1. CsRbGeF$_4$Br$_2$ (I$\bar{4}$m2, tetragonal): r2SCAN+SOC volume 27.0 Å³ per atom
2. TaCo$_2$B$_4$ (tantalum cobalt boride) (Immm, orthorhombic): r2SCAN meta-GGA volume 8.3 Å³ per atom
3. chalcopyrite MgSiAs2 (I-42d): DFT-LDA (remark: without LO-TO splitting) top optical phonon 393 cm⁻¹
4. Mg4N2BrI (R-3m): GGA-PBEsol lowest optical phonon at the zone centre (negative if imaginary) 45.22 cm⁻¹
5. gamma-cesium lead triiodide, +0.5% biaxial strain in the (001) plane: HSE06 hybrid DFT computed smallest direct gap 3.299 eV, energy relative to the unstrained cell 0.116 meV/atom, mean in-plane stress, positive in tension 0.081 GPa
6. B2 MoAl: DFT-LDA density of states within about 0.2 eV of the Fermi level 1.334 states/eV per atom, mean Fermi velocity 4.490 10⁵ m/s
7. TaWCN (P$\bar{6}$m2, hexagonal): r2SCAN meta-GGA density of states within about 0.2 eV of the Fermi level 0.151 states/eV per atom
8. HfZrSnSe$_6$ (hafnium zirconium tin selenide) (R3, rhombohedral): PET-MAD-S 1.6 (machine-learned potential) (remark: doubtful: it includes the strain energy of another functional's geometry) energy of formation -1.14 eV per atom
9. intermetallic BaSrAgZn (R3m, rhombohedral): r2SCAN+D3(BJ)-ATM (remark: doubtful) mean Fermi velocity 3.872 10⁵ m/s
10. ordered Ge$_{0.8}$Sn$_{0.2}$Te (R$\bar{3}$m, rhombohedral): rev-vdW-DF2 volume 29.1 Å³ per atom
11. Mg$_3$Cd$_3$SeTe$_5$ (P3m1, trigonal): vdW-DF2 energy of formation -0.78 eV per atom
12. intermetallic AgAu$_3$Sn (Cm, monoclinic): MACE-MPA-0 (machine-learned potential) shear modulus (Hill average) 11.05 GPa, Young's modulus (Hill average) 31.89 GPa, highest zone-centre vibration of the computed cell 113.0 cm⁻¹, energy of mixing from Ag4Sn and Au4Sn in the I4/m structure -27.68 meV/atom, Poisson's ratio (Hill average) 0.443, longitudinal speed of sound in a polycrystal 2.763 km/s
13. intermetallic VMnGa (I4mm, tetragonal): DFT-LDA computed band gap 0.00 eV
14. intermetallic WRu$_4$Al$_3$ (I4/mmm, tetragonal), -2.25% uniaxial strain along [100]: HSE06 hybrid DFT lowest optical phonon at the zone centre (negative if imaginary) 143.9 cm⁻¹
15. CaCl$_2$ (calcium chloride) (P$\bar{3}$m1, trigonal): rev-vdW-DF2 volume 27.7 Å³ per atom [experiment: CaCl2 (Pnnm): volume = 28.09 Å³/atom (diffraction)]
16. L21 MnCo$_2$Si: GGA-PBEsol (remark: without LO-TO splitting) top optical phonon 325 cm⁻¹